r2SCAN+SOC gives PdB3 (P-6m2) a DOS near E_F (about ±0.2 eV) of 0.300 states/eV per atom and a mean Fermi velocity ⟨v_F⟩ of 5.743 10⁵ m/s.

DFT (r2SCAN) gives Li3Hf2ZrSe6 (P-31m) a ρ_calc of 6.534 g/cm³, a mean nearest-neighbour (NN) spacing of 2.709 Å, an a of 6.456 Å, a lattice constant c of 6.638 Å, a mean Zr–neighbor distance (6 nearest neighbors) of 2.730 Å and a mean Hf–neighbor distance (6 nearest neighbors) of 2.701 Å.

PET-MAD-S 1.6 (machine-learned potential) gives Sc2S (P-3m1) (+2.4% uniaxial deformation along [1-100]) a min. optical phonon freq. at Γ (imag. as negative) of 179.2 cm^-1.

SCAN0 predicts that Cd4SSeTe2 (P-42m) has a theoretical bandgap of 2.1 eV.

DD-RSH-CAM+SOC predicts that HgK2SiS2Se2 (C2) has a theoretical bandgap of 2.5 eV.

DFT-PBEsol gives SrInSnH (P3m1) a harmonic average of the effective mass of holes over crystal directions of 0.093 m₀, a Voigt–Reuss–Hill shear modulus of 27.65 GPa, a Hill-averaged Young's modulus of 67.48 GPa, an elastic stiffness c11 of 100.8 GPa and an elastic stiffness c12 of 32.53 GPa.

r2SCAN+D3(BJ) predicts that silver tantalate (AgTaO3) (Pm-3m) (remark: without LO-TO splitting) has an ω_max(Γ) of 565 cm^-1.

SevenNet-0 (machine-learned potential) gives Al2Au2SeS3 (P1) a shear sound speed (polycrystalline) of 2.114 km/s and a Θ_D (elastic) of 258.8 K.

PET-OMat-S+D3(BJ) (machine-learned potential) gives Zn3HgS3Se (R3m) a mean atomic volume of 22 Å^3/atom.

HISS gives Mg6Zn2N (Fm-3m) a mean atomic volume of 18 Å^3/atom.

WC predicts that SnPt2Sc (P6_3/mmc) (remark: doubtful: it includes the strain energy of another functional's geometry) has an E_form of -1.0 eV atom⁻¹.

v2-sregTM predicts that Al3CoIr2 (P-3m1) has a DOS near E_F (about ±0.2 eV) of 0.441 states/eV per atom.

hybrid DFT (HSE06) predicts that NbAg3S2Te2 (C2) (remark: doubtful) has an electron band mass of 0.59 m₀.

DFT-PBEsol predicts that MgKRbGeO4 (I-4) has a shear sound speed (polycrystalline) of 2.363 km/s and a Θ_D (elastic) of 312.6 K.

DFT (r2SCAN) gives AgCu (P6/mmm) an E_form of 0.2 eV atom⁻¹.

hybrid DFT (HSE06) predicts that nickel monosilicide (NiSi) (P4/nmm) has a mean atomic volume of 11 Å^3/atom. Measurements on NiSi (Pnma) find a volume of 12.10 Å³/atom (diffraction).